ordered ZnS0.25Se0.75 (P4/mmm) was studied in DFT (LDA) (remark: doubtful: it includes the strain energy of another functional's geometry), where its formation energy equals -0.47 eV per atom.

Within DFT-PBE, ordered Ta0.5Nb0.5C (P-6m2) is found to have a density of states within about 0.2 eV of the Fermi level of 0.450 states/eV per atom and a mean Fermi velocity of 5.918 10⁵ m/s.

Within PBE+D3(BJ), ZnSnPAs (P3m1) (remark: doubtful: it includes the strain energy of another functional's geometry) is found to have a formation energy of -0.12 eV per atom.

Within r2SCAN+D4, AlB7Sb8 (Pmm2) (remark: doubtful: it includes the strain energy of another functional's geometry) is found to have a formation energy of 0.87 eV per atom.

Within GFN1-xTB (tight binding), cubic BAs (F-43m) is found to have a volume of 13.1 Å³ per atom. In experiments on it, the volume is 13.63 Å³/atom (diffraction).

Mo3Ag (P2/m) (+3% uniaxial strain along [100]) was studied in DFT-PBE, where its calculated band gap equals 0.00 eV.

Ni3Sn2Sb2 (C2/m) (-0.5% uniaxial strain along [001]) was studied in PET-OMat-S (machine-learned potential), where its volume equals 18.4 Å³ per atom.

WMoS4 (P-6m2) (+3% biaxial strain in the (0001) plane) was studied in DFT (LDA), where its electron effective mass equals 0.58 electron masses.

Zn2GeSiN4 (Pc) (+1% biaxial strain in the (100) plane, other dimensions held) was studied in HSE06@PBE, where its calculated band gap equals 3.76 eV.

CsCrSiO4 (Pnma) was studied in PBE+U, where its largest spin moment on one atom equals 2.860 μB.

Within DFT-PBE, CsMnI3 (P63/mmc) (+2.4% shear strain between [1-100] and [0001]) is found to have a largest spin moment on one atom of 4.224 μB, an energy relative to the unstrained cell of 0.067 meV/atom and a shear stress of 0.020 GPa. Experiment gives unstrained CsMnI3 (P63/mmc) an ordered moment of 3.7 μB (for Mn, at a low temperature, by neutron scattering).

Within MACE-MPA-0 (machine-learned potential), SrCaNbTiO6 (F-43m) is found to have a volume of 12.7 Å³ per atom.

Within LAK, a 2D slab of WSeS (+0.75% uniaxial strain along a shortest lattice vector) (remark: doubtful) is found to have an electron affinity of 3.59 eV.

PtAgCu2 (P2) was studied in DFT-r2SCAN, where its density of states within about 0.2 eV of the Fermi level equals 0.340 states/eV per atom.

Within DFT-PBEsol, Ga2AlAs3 (P3m1) (+0.8% biaxial strain in the (0001) plane) is found to have a lowest optical phonon at the zone centre (negative if imaginary) of 54.21 cm⁻¹.

AgLi7O4 (P2/m) was studied in WC, where its hole mass (harmonic mean over directions) equals 2.268 m_e.

Mg3Cd3Zn2O8 (Pmm2) (+3% biaxial strain in the (001) plane) was studied in LAK, where its calculated band gap equals 1.67 eV.

Within PET-OMat-S (machine-learned potential), CsTlSn2Cl6 (P4/mmm) is found to have a formation energy of -1.39 eV per atom.

PbCaTi2O6 (P4/mmm) (at 3 GPa) was studied in r2SCAN+rVV10, where its volume equals 11.5 Å³ per atom.

Within DFT-PBEsol, a 2D slab of GaS is found to have an electron affinity of 3.84 eV.

Within DFT-PBE, Nb6WC2O5 (P3m1) (remark: doubtful: it includes the strain energy of another functional's geometry) is found to have a formation energy of -1.16 eV per atom.

Within DFT-PBEsol, CoZnO3 (R-3) (+1% uniaxial strain along [0001], other dimensions held) is found to have a magnetic moment of 0.20 μB per atom.

Within DFT-r2SCAN, rutile (TiO2) (+1% biaxial strain in the (001) plane) (remark: without LO-TO splitting) is found to have a highest zone-center phonon of 794 cm⁻¹. Experiment gives unstrained TiO2 (rutile, P42/mnm) a highest zone-centre phonon of 826 cm⁻¹ (Raman-active B2g mode).

Ga2AlN3 (P3m1) (at 12 GPa) was studied in HSE06@PBE, where its calculated smallest direct gap equals 3.900 eV. As measured, Ga2AlN3 (alloy, P63mc) has a band gap of 4.09 eV (film, photoluminescence peak).

Bi2O2ICl (Pmn21) was studied in MACE-MPA-0+D3(BJ) (machine-learned potential) (remark: without LO-TO splitting), where its highest zone-center phonon equals 482 cm⁻¹.

Within DFT-PBE, Hg3Sb (Fm-3m) is found to have a calculated band gap of 0.00 eV.

ordered In0.5Ga1.5O3 (R3) (+2% biaxial strain in the (0001) plane) was studied in DFT (LDA), where its lattice constant a equals 5.192 Å, its lattice constant c equals 13.33 Å, its density equals 6.722 g/cm³, its mean distance to the nearest neighbour equals 1.959 Å, its shortest distance from O to its first shell of neighbours equals 1.933 Å and its longest distance from O to its first shell of neighbours equals 2.263 Å.

AlP (P-6m2) was studied in WC, where its density of states within about 0.2 eV of the Fermi level equals 0.298 states/eV per atom and its mean Fermi velocity equals 11.80 10⁵ m/s.

Within DFT-PBEsol, ordered HgS0.5Se0.5 (P-4m2) (+1% uniaxial strain along [001]) is found to have an energy relative to the unstrained cell of 0.190 meV/atom and a uniaxial stress, positive in tension of 0.236 GPa.

Within DFT-PBEsol, InGaO3 (R-3) is found to have a lowest optical phonon at the zone centre (negative if imaginary) of 131.8 cm⁻¹, a mean electronic relative permittivity of 4.776 and a long-wavelength refractive index (mean over directions) of 2.185.

Within DFT-PBEsol, ScYAl4N6 (Cm) is found to have a hole mass (harmonic mean over directions) of 1.475 m_e.

Within SCAN, Pt3NiGeSi3 (Pm) is found to have a density of states within about 0.2 eV of the Fermi level of 0.266 states/eV per atom.